First-principles data

With vdW-DF, we obtain for Mn-site Bi in MnZn2WO6 [R3, no. 146] (1 in 4) (remark: not the ground state) a calculated widest gap near the Fermi level of 0.817 eV and a calculated gap between filled and empty levels of 0.000 eV.
Calculations on Ca-site Zn in orthorhombic CaGeO3 perovskite (25% Zn) with r2SCANh yield a calculated widest gap near the Fermi level of 3.792 eV and a calculated gap between filled and empty levels of 3.792 eV.
In the lab, GdNbO4 (C2/c) shows an optical gap of 4.93 eV (from a fit that allows for excitons, at an unstated temperature, by diffuse reflectance, on a powder). Calculations on fergusonite GdNbO4 with r2SCAN yield a calculated widest gap near the Fermi level of 3.953 eV and a calculated gap between filled and empty levels of 3.953 eV.
With optPBE-vdW, we obtain for Te-site P in Cd2HgSeTe2 [C2, no. 5] (1 in 8) a calculated widest gap near the Fermi level of 0.325 eV and a calculated gap between filled and empty levels of 0.000 eV.